DFT results

formula; space group; system; method; remark; result; lab value
Ti6InBi; Pm-3, No. 200; -; WC; -; electronic DOS in a window of about ±0.2 eV centered on the Fermi energy 1.684 states/eV per atom; -
CuHg2InS4; Cm; -; AM05; -; ΔHf -0.3 eV atom⁻¹; -
Fe4CoNi15; P4/mmm, No. 123; -; DFT (r2SCAN); -; ΔHf -0.1 eV atom⁻¹; -
LaYMn2CSi2; Cm, No. 8; -; PET-OMat-S (machine-learned potential); -; "G_VRH 59.13 GPa; aggregate Young's modulus Y (VRH) 147.7 GPa; ν (Hill average) 0.249; polycrystalline longitudinal sound velocity 5.582 km/s; polycrystalline shear wave velocity 3.228 km/s; Debye temperature ΘD from the average sound velocity 415.2 K"; -
HfZrTa2NbC5; Imm2, No. 44; +3% biaxial strain in (001), no Poisson relaxation; DFT (r2SCAN); -; "electronic DOS in a window of about ±0.2 eV centered on the Fermi energy 0.307 states/eV per atom; total energy per atom referenced to zero strain 43.99 meV per atom; average in-plane stress (tensile positive) 18.72 GPa"; -
NbMoSi; Pnma, No. 62; at 10 GPa; PET-OMAD-S (machine-learned potential); -; average volume per atom 15 Å3/atom; -
Cr2W5; C2/m, No. 12; -; AM05; -; electronic DOS in a window of about ±0.2 eV centered on the Fermi energy 0.537 states/eV per atom; -
rhodochrosite (MnCO3); R-3c; -2% uniaxial strain along [0001]; DFT (PBEsol); -; theoretical bandgap 2.0 eV; -
Ti2SnN; P63/mmc, No. 194; +2% biaxial strain in (0001), no Poisson relaxation; PET-MAD-S 1.6 (machine-learned potential); -; "total energy per atom referenced to zero strain 9.822 meV per atom; average in-plane stress (tensile positive) 5.232 GPa"; -
YSiO; R-3m; -; G0W0+BSE; -; optical transition energy (median) 3.935 eV; -
C3H3BrO2; Cmc21, No. 36; at 4 GPa; HSE06+D3; -; "theoretical minimum direct band gap 3.962 eV; optical transition energy (median) 10.42 eV"; -
KMnVF6; P312; -; CHGNet 0.3.0 (machine-learned potential); -; average volume per atom 17 Å3/atom; -
MgAg5; P-62m, No. 189; -; LDA (VWN); -; electronic DOS in a window of about ±0.2 eV centered on the Fermi energy 0.283 states/eV per atom; -
K3BSb2; C2/c, No. 15; in the K3BAs2 lattice; hybrid DFT (HSE06); -; theoretical bandgap 1.6 eV; -
Pb4H6Cl10Si4; P-1, No. 2; -; rVV10; without LO-TO splitting; highest-frequency Γ mode without LO–TO splitting 1688 cm⁻¹; -
CrIrTe; Cmcm; at 4 GPa; rVV10; -; average volume per atom 20 Å3/atom; -
Cd8SeS3Te4; C2, No. 5; in the Hg8SeS3Te4 lattice; DFT (PBEsol); -; directional harmonic mean hole mass ⟨1/mh*⟩⁻¹ 0.168 m_e; -
TaAg; P4/mmm, No. 123; -; HSE12s; -; "C13 122.7 GPa; C33 219.6 GPa; C44 95.55 GPa; ν (Hill average) 0.364; polycrystalline longitudinal sound velocity 4.051 km/s; polycrystalline shear wave velocity 1.873 km/s"; -
Na2CuSbS4; Amm2; -3% biaxial strain in the (001) plane; DFT (PBEsol); -; average in-plane stress (tensile positive) -1.151 GPa; -
Pu4BiN3; Pm-3m, No. 221; -; DFT (PBEsol); -; bulk modulus 109 GPa; -
Cs2PtBi2; Cmcm; -; PET-OMat-S (machine-learned potential); without LO-TO splitting; highest-frequency Γ mode without LO–TO splitting 170 cm⁻¹; -
MgTe (magnesium telluride); Fm-3m, No. 225; -; TPSS; -; average volume per atom 27 Å3/atom; MgTe (P63mc): volume = 33.00 Å³/atom (diffraction)
Pb2YNbO6; C2/m; on the lattice of Pb2LaNbO6; DFT (r2SCAN); -; theoretical minimum direct band gap 2.972 eV; -
SnPtS2Te2; Imm2, No. 44; -1% uniaxial strain parallel to [010]; PET-OMAD-S (machine-learned potential); -; average volume per atom 25 Å3/atom; -
Zr2N; I41/amd, No. 141; -; hybrid DFT (HSE06); -; theoretical bandgap 0.0 eV; -
FePdS2; P-6m2, No. 187; -; MACE-MPA-0 (machine-learned potential); -; min. optical phonon freq. at Γ (imag. as negative) 79.88 cm⁻¹; -
LaYSi2O7; C2/c, No. 15; C2 chemical order, 33% hetero-pairs; SevenNet-l3i5 (machine-learned potential); -; bulk modulus 127 GPa; -
CaMn2As2; P-3m1; -; N12; not the ground state; magnetic moment 0.8 μ_B/atom; -
Sc2In2Sb3F3; C2, No. 5; -; DFT (r2SCAN); -; "reflectance (589 nm) 43.34 %; absorption index k at 589 nm 2.057; index of refraction at 193 nm 1.042; absorption index k at 193 nm 1.621"; -
CuCdGaS3; Cm, No. 8; P1 chemical order, 57% hetero-pairs; AM05; doubtful: it includes the strain energy of another functional's geometry; energy relative to the ordered Cm structure 13.02 meV per atom; -
Au6CuAl2; C2/m, No. 12; -; EAM (force field); -; min. optical phonon freq. at Γ (imag. as negative) 32.24 cm⁻¹; -
Zr3SnN; Cmcm, No. 63; -; DFT (PBEsol); -; "density 7.538 g cm⁻³; mean NN distance 2.403 angstrom; a-axis lattice constant 3.423 angstrom; lattice parameter b 11.69 angstrom; unit-cell parameter c 8.948 angstrom; average of the 2 shortest interatomic distances from the Zr site 2.266 angstrom"; -